Calculated properties

1. CsLi3Hg2S4 (Cmme): HSE calculated energy band gap 3.34 eV
2. Li3VS4 (P-43m): GGA-PBE calculated minimum vertical gap between the valence and conduction bands 2.15 eV
3. LiBe2 (Fd-3m): r²SCAN bulk modulus 69 GPa
4. As2O3 (C2): r2SCAN+D4 magnetic moment 0.00 μB/atom
5. NaLu2TaO6 (R3): r2SCAN+rVV10 volume per atom 12.8 Å³/atom
6. RbClO4 (P-3m1): r2SCAN+rVV10 volume per atom 19.9 Å³/atom; vs measured: RbClO4 (Pnma): volume = 16.82 Å³/atom (diffraction)
7. monoclinic V2O3, double counting: following, kelvin: 600: PBEsol+DMFT at 600 K proportion of states on the magnetic ions at that gap's poorer edge 0.0 %
8. MgZr3Nb5 (I4mm): r²SCAN magnetic moment 0.00 μB/atom
9. NiAlCrO4 (P4122): r2SCAN+U maximum on-site magnetic moment 2.43 μ_B, saturation magnetization 0.00 T, E(lowest non-FM order) − E(FM) -9 meV per magnetic atom
10. La2TaReN6 (R3): HSE calculated energy band gap 1.68 eV
11. Co2MnO4 (Fd-3m): r2SCAN+U calculated minimum vertical gap between the valence and conduction bands 2.17 eV
12. MnInAs (P4/nmm): GGA-PBE magnetic moment 0.00 μB/atom